With r2SCAN, we obtain for BiMnRbCl6 (P312) a net spin moment of 0.56 μ_B/atom. With PBEsol, we obtain for GaCrB2O6 (R-3) (+0.75% uniaxial deformation along [0001]) a net spin moment of 0.30 μ_B/atom. Calculations on Ti5TaFe6 (Immm) with PBEsol yield a net spin moment of 0.02 μ_B/atom. Calculations on Cr2Cu2Sr2TeS5 (Pm) with LDA yield a net spin moment of 0.50 μ_B/atom. Calculations on CoPt (P-3m1) with LAK yield a net spin moment of 1.17 μ_B/atom. As measured, CoPt (tetragonal, P4/mmm) has a saturation moment per atom of 1.18 μB (low temperature). Calculations on Mn2CaCs2Te4 (C2/m) with HSE06 (remark: not the ground state) yield a net spin moment of 1.11 μ_B/atom. With optB88-vdW, we obtain for CoTaSe5 (Cmcm) (constrained to the TaCoTe5 lattice) a net spin moment of 0.20 μ_B/atom. Calculations on In3Cr2Hf3 (Immm) (antiferromagnetic order between adjacent (110) planes) with HSE06 yield a net spin moment of 0.00 μ_B/atom. With N12, we obtain for Co7Mo6 mu phase (P = 3 GPa) a net spin moment of 0.12 μ_B/atom. With r2SCAN, we obtain for In5Cu3Co2 (P3m1) (P = 16 GPa) a net spin moment of 0.23 μ_B/atom. Calculations on Mn2Ga5 (P4/mbm) (-3% biaxial strain in the (001) plane) with HSE06 yield a net spin moment of 0.91 μ_B/atom. Experiment gives unstrained Mn2Ga5 (P4/mbm) a saturation moment per atom of 0.3871 μB (magnetisation measurement). With HSE06, we obtain for Mn2TmGe2 (I4/mmm) (+1.5% isotropic strain within the (110) plane) a net spin moment of 1.93 μ_B/atom. Calculations on MnAu4Se4 (I-42m) with r2SCAN yield a net spin moment of 0.44 μ_B/atom. With optB86b-vdW, we obtain for GaPdU (P-62m) a net spin moment of 0.69 μ_B/atom. With PBEsol, we obtain for CuZn2Mo (I4/mmm) a net spin moment of 0.19 μ_B/atom. Calculations on CoFCl (P21/m) (parallel (FM) spin order) with TASK yield a net spin moment of 1.00 μ_B/atom. Calculations on PdNi4In (P-6m2) with PBEsol yield a net spin moment of 0.14 μ_B/atom. Calculations on Pt3TiSe6Te2 (P3m1) (constrained to the HfPt3Se6Te2 lattice) with HSE12 (remark: doubtful: the k-mesh, or the interpolation on it, may be too coarse) yield a net spin moment of 0.01 μ_B/atom. Calculations on NbVCrN3 (I4mm) with LDA yield a net spin moment of 0.24 μ_B/atom. Calculations on MnN (I4/mmm) (-1% isotropic strain within the (001) plane) with HSE06 yield a net spin moment of 0.00 μ_B/atom. With HSE06, we obtain for fcc Co a net spin moment of 1.82 μ_B/atom. When it is measured, the saturation moment per atom is 1.7 μB (close-packed cubic). With r2SCAN+D3(BJ)+SOC, we obtain for WVS2Se2 (P-3m1) a net spin moment of 0.16 μ_B/atom. Calculations on CoIr2W (Ama2) with HSE06 yield a net spin moment of 0.41 μ_B/atom. Calculations on VAg3Sc3Se8 (R-3m) with PBEsol yield a net spin moment of 0.07 μ_B/atom.